{"compound": "SrRhF6", "space_group": "R-3", "method": "r2SCAN", "computed least direct gap [eV]": 0.52}
{"compound": "WGd3O6Cl3", "space_group": "P63/m, hexagonal", "method": "r2SCAN", "computed least direct gap [eV]": 3.23, "computed band gap with spin-orbit coupling [eV]": 3.19, "experimental value": "optical gap 3.65 eV (powder, diffuse reflectance)"}
{"compound": "Cs2PbAt2Cl2", "space_group": "I4/mmm", "method": "HSE06", "computed least direct gap [eV]": 2.97, "computed band gap with spin-orbit coupling [eV]": 1.85, "computed least direct gap with spin-orbit coupling [eV]": 1.85}
{"compound": "sodium lithium titanium oxide NaLi3Ti2O6", "space_group": "C2/m, monoclinic", "method": "HSE06", "computed least direct gap [eV]": 4.95, "computed band gap with spin-orbit coupling [eV]": 4.79}
{"compound": "Bi2GdO4Cl", "space_group": "P4/mmm, tetragonal", "method": "HSE06", "computed least direct gap [eV]": 2.75, "computed band gap with spin-orbit coupling [eV]": 2.20, "experimental value": "band gap 2.34 eV (powder, diffuse reflectance)"}
{"compound": "lithium barium phosphide Li4Ba3P4", "space_group": "Immm, orthorhombic", "method": "HSE06", "computed least direct gap [eV]": 0.98, "computed band gap with spin-orbit coupling [eV]": 0.97}
{"compound": "platinum fluoride PtF4", "space_group": "Cmce, orthorhombic", "method": "HSE06", "computed least direct gap [eV]": 1.94, "computed band gap with spin-orbit coupling [eV]": 2.05, "computed least direct gap with spin-orbit coupling [eV]": 2.10}
{"compound": "Cs2Rb2BeSb2", "space_group": "R-3m", "method": "HSE06", "computed least direct gap [eV]": 1.93, "computed band gap with spin-orbit coupling [eV]": 1.76, "computed least direct gap with spin-orbit coupling [eV]": 1.76}
{"compound": "RbFeInF6", "space_group": "C2", "method": "HSE06", "computed least direct gap [eV]": 2.93}
{"compound": "C11H16O5", "space_group": "P-1, triclinic", "method": "HSE06", "computed least direct gap [eV]": 5.24, "computed band gap with spin-orbit coupling [eV]": 5.21}
{"compound": "potassium gallium bromide KGaBr6", "space_group": "P1, triclinic", "method": "HSE06", "computed least direct gap [eV]": 3.39, "computed band gap with spin-orbit coupling [eV]": 3.24}
{"compound": "magnesium hafnium sulfide Mg6HfS8", "space_group": "Fm-3m, cubic", "method": "r2SCAN", "computed least direct gap [eV]": 2.81, "computed band gap with spin-orbit coupling [eV]": 2.71}